Calculated properties

tetragonal CuAl3 intermetallic [I4/mmm]
functional: PBEsol
density of states within about 0.2 eV of the Fermi level: 0.338 states/eV per atom
mean Fermi velocity: 12.70 10⁵ m/s
shear modulus (Hill average): 36.75 GPa
Young's modulus (Hill average): 98.27 GPa
elastic constant C11: 168.5 GPa
elastic constant C12: 75.48 GPa

rocksalt caesium fluoride [Fm-3m], under 2 GPa pressure
functional: PBE
bulk modulus: 31 GPa
observed: CsF (NaCl structure, Fm-3m) at ambient pressure: bulk modulus = 23.5 GPa (298 K, adiabatic)

trigonal PtCu2Al intermetallic [P-3m1]
functional: EAM (force field)
volume: 13.2 Å³ per atom

TiHfCN [P4/mmm]
functional: PET-OMat-S (machine-learned potential)
elastic constant C44: 155.1 GPa
Poisson's ratio (Hill average): 0.214
longitudinal speed of sound in a polycrystal: 7.098 km/s
transverse speed of sound in a polycrystal: 4.282 km/s
elastic Debye temperature: 632.7 K
observed: TiHfCN (alloy, Fm-3m): Poisson's ratio = 0.21 (sound velocity)

zincblende cadmium monosulfide [F-43m], under 0.5 GPa pressure
functional: PBEsol
volume: 24.4 Å³ per atom
observed: CdS (F-43m) at ambient pressure: volume = 24.81 Å³/atom (diffraction)

trigonal YScGaN3 (yttrium scandium gallium nitride) [P3m1]
functional: PBE+SOC
hole mass (harmonic mean over directions): 0.647 m_e

AlB2-type YB2 [P6/mmm], +2% uniaxial strain along [11-20]
functional: MACE-MPA-0 (machine-learned potential)
remark: without LO-TO splitting
top optical phonon: 601 cm⁻¹

Mg3ZnS4 [P-43m]
functional: LDA
remark: doubtful: it includes the strain energy of another functional's geometry
energy of mixing from ZnS and MgS in the F-43m structure: 12.38 meV/atom